First-principles data

With r2SCAN, we obtain for Al2MgSi2 in P-3m1, no. 164 a mean atomic volume of 19.1 A^3/atom. With PBE, we obtain for Dy3Tl2 in P4/mbm a mean atomic volume of 29.2 A^3/atom. Calculations on Al2CdSiAs4 in I-42m, no. 121 with PBE yield a mean atomic volume of 24.0 A^3/atom. With HSEsol, we obtain for ZnSc2S4 in Fd-3m a mean atomic volume of 20.2 A^3/atom. With r2SCAN+rVV10, we obtain for Bi2InCa3Ba3 in P-62m, no. 189 a mean atomic volume of 38.3 A^3/atom. With r2SCAN, we obtain for TaMnFe in Cmcm a mean atomic volume of 13.5 A^3/atom. Calculations on Mn2LiO4 in R3m, no. 160 with PBE yield a mean atomic volume of 10.0 A^3/atom. In experiments on Mn2LiO4 (Fd-3m), the volume is 9.99 Å³/atom (diffraction). Calculations on Ni3MgCuO5 in C2/m, no. 12 with r2SCAN+rVV10 yield a mean atomic volume of 9.2 A^3/atom. Calculations on ZnCu2Th2Ge in Pmn2_1, no. 31 with r2SCAN yield a mean atomic volume of 20.7 A^3/atom. With r2SCAN, we obtain for BiCsSI2 in P2_1/m, no. 11 a mean atomic volume of 42.1 A^3/atom. Calculations on VSe in P6_3/mmc, no. 194 (NSP calculation) with r2SCAN+rVV10 yield a mean atomic volume of 15.4 A^3/atom. Measurements on VSe (P63/mmc) find a volume of 16.59 Å³/atom (diffraction). Calculations on Mn2ZnO4 in Fddd, no. 70 with r2SCAN yield a mean atomic volume of 10.7 A^3/atom. In experiments on Mn2ZnO4 (I41/amd), the volume is 10.80 Å³/atom (diffraction). Calculations on VMgLiO4 in Cmcm, no. 63 with r2SCAN+U yield a mean atomic volume of 10.7 A^3/atom. Measurements on it find a volume of 10.80 Å³/atom (293 K, diffraction). With rev-vdW-DF2, we obtain for SiI2 in P-3m1, no. 164 a mean atomic volume of 34.0 A^3/atom. Calculations on Zr4I5Br3 in Pm (no spin) with HSEsol yield a mean atomic volume of 30.6 A^3/atom. With r2SCAN+rVV10, we obtain for AuBa2SbO3 in I4mm, no. 107 a mean atomic volume of 22.5 A^3/atom. With r2SCAN, we obtain for V2O5 in I213 a mean atomic volume of 19.7 A^3/atom. As measured, V2O5 (Pmmn) has a volume of 12.91 Å³/atom (diffraction). Calculations on Cu2EuTlO4 in P2/m, no. 10 with r2SCAN yield a mean atomic volume of 15.9 A^3/atom. With r2SCAN+rVV10, we obtain for Ag3CsTe2 in P-1, no. 2 (NSP calculation) a mean atomic volume of 29.4 A^3/atom. With optB86b-vdW, we obtain for Sn3Br2Cl4 in Pnma, no. 62 a mean atomic volume of 27.6 A^3/atom. With r2SCANh, we obtain for Na2Cd4S5 in I-4 a mean atomic volume of 24.8 A^3/atom. With PBE, we obtain for BeTaBC in P4/nmm, no. 129 a mean atomic volume of 9.1 A^3/atom. With r2SCAN+rVV10, we obtain for Rb4N8Br2 in Amm2, no. 38 a mean atomic volume of 21.8 A^3/atom. With r2SCAN+rVV10, we obtain for SnCdCu2Te4 in I-42m, no. 121 a mean atomic volume of 29.7 A^3/atom. With PBE, we obtain for beta-V2N in P-31m, no. 162 a mean atomic volume of 10.5 A^3/atom. With PBE, we obtain for V3O2N in P4/mmm, no. 123 a mean atomic volume of 10.1 A^3/atom. Calculations on Pb5S2I6 in C2/m, no. 12 with r2SCAN+rVV10 yield a mean atomic volume of 35.7 A^3/atom. When it is measured, the volume is 35.26 Å³/atom (diffraction). With r2SCAN+rVV10, we obtain for layered double perovskite CdCs4Sb2Cl12 a mean atomic volume of 31.4 A^3/atom. With r2SCAN, we obtain for TiOF2 in R-3 a mean atomic volume of 17.5 A^3/atom. With r2SCAN, we obtain for Rh3NbB in Pm-3m, no. 221 a mean atomic volume of 13.5 A^3/atom. Calculations on La2GeTe in P6_3/mmc, no. 194 with r2SCAN yield a mean atomic volume of 33.5 A^3/atom. Calculations on KPd3Te3 in Immm with r2SCAN+rVV10 yield a mean atomic volume of 26.5 A^3/atom.